DFT results

Compound; Symmetry; Case; Functional; Remark; Result; experimental value
Y3RhSi3; No. 2; neutral Y_i, simulation box of 28 atoms; r²SCAN; doubtful: the result may have an error that comes from the set-up or the analysis; largest atomic shift in the host crystal 2.491 angstrom; -
Ta2V3Ni; No. 166; Nb_Ta, 1 out of 8; BEEF-vdW; doubtful: it includes the strain energy of another functional's geometry; substitutional energy 0.2 eV; -
Hf2RuGe2; P4/mbm; neutral Hf vacancy, 30-atom cell, from the pure elements; r2SCAN+SOC; doubtful: it includes the strain energy of another functional's geometry; energy of formation 2.9 eV; -
V5RhPt4; P4/mmm; -; r²SCAN; -; volume per atom 14 Å3/atom; -
Hf10NiPd; No. 12; -; SevenNet-0 (machine-learned potential); doubtful: it relaxed to a cell whose proportions differ from the given one's by over 8%; bulk modulus K 111 GPa; -
tricopper silicide; No. 221; (111) facet, slab thickness = 10.4 Å; r2SCAN+rVV10; doubtful: it includes the strain energy of another functional's geometry; surface energy σ 1.5 J/m^2; -
TiNb2Zn6; P6/mmm; (10-10) surface, 18.9 Å film; PBEsol; -; WF 4.8 eV; -
Hf5ZrN6; No. 8; -; MS-B86bl; -; D(E) averaged from about 0.4 eV below to about 0.4 eV above E_F 0.236 states/eV per atom; -
ordered Hg0.5Zn0.5C2N2Se2; No. 82; -; r²SCAN; -; "cell length a 11.30 angstrom; unit cell dimension c 4.880 angstrom"; a = 11.272, c = 4.698 Å (293 K, diffraction)
SrNi4Sn2; No. 140; -; r²SCAN; -; volume per atom 17 Å3/atom; -
Y6RhZn; C2/m; Ga substituting for Zn, 1 in 4; HISS; -; D(E) averaged from about 0.4 eV below to about 0.4 eV above E_F 0.813 states/eV per atom; -
enargite-type Cu3SbS4; -; P_S (site 2 of 3), 1 out of 16; r2SCAN+SOC; -; D(E) averaged from about 0.4 eV below to about 0.4 eV above E_F 0.283 states/eV per atom; -
Y8CN3; No. 166; neutral v_C, 48-atom simulation cell, with respect to the elemental phases; r²SCAN; -; energy of formation 2.4 eV; -
Heusler MnCo2Si; -; -; PBEsol+DMFT; -; "largest screened d-shell local moment in the paramagnetic phase 3.304 μ_B; maximum short-time (τ = 0) d-shell moment 3.502 μ_B"; -
YSc3In3N7; No. 8; -; r²SCAN; -; "cell length a 14.35 angstrom; b lattice parameter 3.290 angstrom; unit cell dimension c 7.953 angstrom"; -
Rh3Al; No. 139; Ge_Al, 1 out of 8; PBEsol; -; substitutional energy 0.8 eV; -
K5AuCl4; No. 12; (010) facet, slab thickness = 6.7 Å; HISS+SOC; -; computed energy gap 3.6 eV; -
α-elemental tantalum; -; -; PET-MAD-S 1.6 (machine-learned potential); -; "longitudinal wave speed c_L in a polycrystal 3.331 km/s; isotropic aggregate V_S 1.469 km/s; θ_D^el 187.9 K"; longitudinal speed of sound = 4.1 km/s (polycrystal, 293 K), transverse speed of sound = 2036 m/s (293 K), Debye temperature = 246 K
CaYPt4In2; P-6m2; (11-20) surface, 11.3 Å film; HSE12; -; WF 3.9 eV; -
BaZnAlSi2; No. 119; -; PBEsol; -; bulk modulus K 67 GPa; -
LiMgBN2; No. 119; (100) facet, slab thickness = 11.3 Å; HSE06; -; computed energy gap 3.6 eV; -
Mn2InTaO6; No. 146; neutral Mn_In, 40-atom simulation cell, with respect to the elemental phases; PBEsol; -; energy of formation 0.1 eV; -
Ba4GeTeI2; P2/m; Sb substituting for Ge, 1 in 4; MS-B86bl; doubtful: it includes the strain energy of another functional's geometry; substitutional energy -1.3 eV; -
In2GaAl2B3P8; P222; -; r²SCAN; -; CBM effective mass 0.40 m_0; -
ordered CuIn1.5Ga0.5; No. 115; neutral O_i, 24-atom simulation cell, with respect to the elemental phases; r2SCAN+D3(BJ)-ATM; doubtful: it includes the strain energy of another functional's geometry; energy of formation -1.4 eV; -
CaIn2Ge2; No. 164; (11-20) facet, slab thickness = 8.9 Å; r²SCAN; -; "average nearest-neighbor distance 2.780 angstrom; separation of the film's two opposite outermost atomic planes 7.147 angstrom; smallest interatomic separation 2.712 angstrom"; -
MgZrRh; No. 62; (001) facet, slab thickness = 12.2 Å; LDA; -; D(E) averaged from about 0.2 eV below to about 0.2 eV above E_F 0.727 states/eV per atom; -
laitakarite (Bi4Se3); -; W_Bi (3-fold site), 1 out of 16; rVV10; -; substitutional energy 4.2 eV; -
MgZnSe2; Cm; under +0.8% of biaxial strain in the (10-10) plane ({211} on the underlying cubic axes); HSE06; -; "computed maximum gap around the Fermi energy 2.696 eV; computed ε(lowest unoccupied) − ε(highest occupied) 2.696 eV"; -
In6N2AsPSb2; No. 8; -; SCAN+rVV10; doubtful: it includes the strain energy of another functional's geometry; formation energy per atom 0.1 eV per atom; -
CsYIn2Cl6; R3; Tl substituting for In (site 2 of 2), 1 in 6; r²SCAN; -; "computed maximum gap around the Fermi energy 3.718 eV; computed ε(lowest unoccupied) − ε(highest occupied) 3.718 eV"; -
SrNi2Si2; No. 139; neutral v_Sr, simulation box of 25 atoms; LDA (VWN); -; D(E) averaged from about 0.4 eV below to about 0.4 eV above E_F 0.595 states/eV per atom; -